{"formula": "Ba2SrTi3O9", "sg": "Cm", "case": "+0.75% biaxial strain in the (001) plane", "xc": "rigid-ion Morse (force field)", "remark": "doubtful", "V/N [A^3/atom]": 12.7}
{"formula": "WSSe", "case": "two-dimensional crystal", "xc": "GGA-PBE", "formation enthalpy [eV/atom]": -0.42}
{"formula": "GaSc3O6", "sg": "Cm", "xc": "r²SCAN", "remark": "doubtful: it includes the strain energy of another functional's geometry", "formation enthalpy [eV/atom]": -3.33}
{"formula": "matlockite (PbFCl)", "xc": "AM05", "remark": "doubtful", "hole eff. mass (directional harmonic avg.) [m0]": 1.565}
{"formula": "Ni2Pt3Fe5", "sg": "#123", "case": "-3% biaxial strain in the (100) plane", "xc": "GGA-PBEsol", "c-axis lattice parameter [angstrom]": 17.41, "ρ_calc [g/cm³]": 13.61, "⟨d_NN⟩ [angstrom]": 2.495, "shortest Ni–X distance (X in the first shell) [angstrom]": 2.432, "maximum first-shell Ni–neighbour separation r_max [angstrom]": 2.696, "lattice strain perpendicular to the (100) planes [%]": 2.453}
{"formula": "Sn4SiGe3", "sg": "#156", "case": "+3% biaxial strain in the (0001) plane", "xc": "PET-MAD-S 1.6 (machine-learned potential)", "E(ε) − E(0) [meV per atom]": 16.91, "⟨σ_∥⟩ (tension positive) [GPa]": 3.109}
{"formula": "L12 Cu3Pd", "case": "-1% biaxial strain in the (111) plane", "xc": "GGA-PBEsol", "remark": "without LO-TO splitting", "ω_max(Γ) [1/cm]": 260}
{"formula": "TaWCN", "sg": "P3m1", "xc": "SevenNet-0 (machine-learned potential)", "V/N [A^3/atom]": 10.9}
{"formula": "rock-salt NbC", "sg": "#225", "case": "-1.5% biaxial strain in the (111) plane", "measured": "unstrained NbC (Fm-3m): volume = 11.16 Å³/atom (diffraction)", "xc": "MEAM (force field)", "V/N [A^3/atom]": 11.6}
{"formula": "Pb3Mg2S4Se", "sg": "R3m", "xc": "MACE-MPA-0 (machine-learned potential)", "formation enthalpy [eV/atom]": -0.83}
{"formula": "TiZrBa2O6", "sg": "#225", "measured": "TiZrBa2O6 (alloy, Pm-3m): band gap = 3.3 eV (diffuse reflectance)", "xc": "GW (G0W0 from PBE)", "computed E_gap [eV]": 3.80}
{"formula": "Na4Br3Cl", "sg": "#221", "xc": "MS2", "computed E_gap [eV]": 4.97}
{"formula": "HgS", "sg": "P63mc", "case": "-1% biaxial strain in the (10-10) plane", "xc": "Stillinger-Weber (force field)", "E(ε) − E(0) [meV per atom]": 1.631, "⟨σ_∥⟩ (tension positive) [GPa]": -1.047}
{"formula": "SnCs2F6", "sg": "#225", "xc": "r2SCAN+D3(BJ)-ATM", "electron effective mass [m0]": 0.69}
{"formula": "AlGaInSb3", "sg": "#44", "xc": "PET-MAD-S 1.6 (machine-learned potential)", "remark": "without LO-TO splitting", "ω_max(Γ) [1/cm]": 317}
{"formula": "Mo5W3N8", "sg": "#164", "xc": "PET-OMAD-S (machine-learned potential)", "remark": "doubtful: the cells may differ in a second way, such as a distortion that only some of them made, so their differences needn't come from the stated change; without LO-TO splitting", "ω_max(Γ) [1/cm]": 628}